Calculated properties

Formula, Symmetry, Case, Theory, Remark, Result, expt.
hexagonal barium magnesium tantalate, No. 194, -, r²SCAN, -, volume 14.3 Å³ per atom, Ba3MgTa2O9 (P-3m1): volume = 13.65 Å³/atom (diffraction)
orthorhombic SrTh₂As₃, No. 71, -, r²SCAN+rVV10, -, bulk modulus 83 GPa, -
rhombohedral Er₃Mn₂Co₇, No. 166, (112̄6) slab, r²SCAN, -, work function 3.63 eV, -
cubic strontium, No. 225, no spin, r²SCAN, -, density 2.56 g/cm³; cohesive energy 1.79 eV/atom; states at Fermi level 1.539 per eV per atom, "Sr (Fm-3m): cohesive energy = 39.1 kcal/mol (298 K); Sr (α, Fm-3m): density = 2.6 g/cm³ (300 K)"
Ba3ZnO4, Pnma, -, "the study of doping limits (r²SCAN, against HSE06's band edges)", -, n-type doping limit below the conduction-band bottom 1.83 eV, -
Ho5Tl2Ga, I4/mcm, (101) surface, r²SCAN, -, surface energy 1.09 J/m², -
monoclinic Ca₂Zr₃O₈, No. 12, -, r²SCAN, -, depth of the self-trapped hole's level 2.16 eV; hole self-trapping energy 0.784 eV, -
trigonal Y₈Sc₁₈AlN₂₇, No. 156, (112̄1) slab, r²SCAN, may be polar, surface energy 2.24 J/m², -
stetindite (cerium(IV) silicate), -, -, HSE06, -, calculated band gap 3.19 eV, -
Mg2HgS3, Cmc21, -, r²SCAN, -, magnetic moment 0.00 μB per atom, -
Li2CaSnO4, I-42m, -, r²SCAN, -, formation energy -2.28 eV per atom, -
triclinic La₂Si₃O₉, No. 2, -, "r²SCAN+U, at the ground state's structure", -, estimated depth of Ce³⁺'s 5d level below the conduction band 0.70 eV, -
orpiment (As2S3), P21/c, -, r²SCAN+D4, -, bulk modulus 19 GPa, "bulk modulus = 13.3 GPa (monoclinic alpha (orpiment), 300 K, high-pressure powder XRD)"
hexagonal Pt₂InSb, No. 187, -, r²SCAN, -, density 12.75 g/cm³; energy above competing phases 0 meV/atom; cohesive energy 4.63 eV/atom; states at Fermi level 0.37 per eV per atom, -
rhombohedral MnIr₂Al₄, No. 166, -, r²SCAN, -, energy of the cheapest swap of two unlike atoms 1.56 eV, -
orthorhombic BaYCuSe₃, No. 63, -, HSE06, -, calculated band gap 1.84 eV, -
tetragonal Hg₂SnSe₄, No. 82, -, DD-r²SCANH with spin-orbit coupling, -, calculated band gap 0.96 eV, -
tetragonal AgCuAl₂Te₄, No. 82, -, HSE06, -, calculated least direct gap 2.07 eV, -
Y4SeS2, R-3m, -, r²SCAN, -, surface energy of the lowest termination of the easiest face 1.04 J/m²; work function of the lowest termination of the easiest face 3.48 eV, -
tetragonal VRh₄Pt₄, No. 139, -, r²SCAN, -, shear modulus 134 GPa; Young's modulus 346 GPa, -
Cr2GaC MAX phase, P63/mmc, -, LDA, -, density 7.37 g/cm³; energy above competing phases -13 meV/atom; states at Fermi level 0.76 per eV per atom, density = 6.81 g/cm³ (theoretical density from lattice parameters)
C11b niobium disilicide, -, -, r²SCAN, -, volume 14.7 Å³ per atom, NbSi2 (P6222): volume = 14.60 Å³/atom (diffraction)
Ca4Ge2O, P21/m, -, r²SCAN, -, density 3.00 g/cm³; energy above competing phases 169 meV/atom; cohesive energy 4.00 eV/atom; states at Fermi level 0.05 per eV per atom, -
orthorhombic Ni₃Si₂, No. 63, compare: mixture, LDA, -, calculated band gap in LDA 0.00 eV, -
orthorhombic Bi₂InNbO₇, No. 51, no spin, HSE06, -, calculated least direct gap 3.18 eV; density 8.15 g/cm³, Bi2InNbO7 (Fd-3m): band gap = 2.7 eV
hexagonal Mn₃N, No. 182, -, r²SCAN+rVV10, -, largest atomic moment 3.05 μB; magnetisation 0.00 T; size of the spin polarisation at Fermi level 0.00 %; lead of parallel spins over the best other order -96 meV per magnetic atom, -
hexagonal NbV₃Te₈, No. 187, -, r²SCAN+rVV10, the magnetic order is undecided, magnetic moment 0.33 μB per atom, -
YTiSbO6, P312, -, r²SCAN, -, electronic permittivity by r2SCAN 4.30, -
cubic potassium thioantimonite, No. 198, -, HSE06, -, calculated least direct gap 3.65 eV; calculated band gap with spin-orbit coupling 3.51 eV, -
tetragonal LiCu₂SbS₄, No. 121, (001) slab, r²SCAN, may be polar, surface energy 0.75 J/m², -
tetragonal ordered AlAs₀.₅P₀.₅, No. 115, -, "the study of doping limits (r²SCAN+rVV10, against HSE06's band edges)", -, n-type doping limit below the conduction-band bottom -1.00 eV; p-type doping limit above the valence-band top -0.25 eV; lower doping limit -1.00 eV, -
monoclinic Hg₃TeSe₂, No. 9, -, r²SCAN+rVV10, -, shear modulus 13 GPa; Young's modulus 35 GPa, -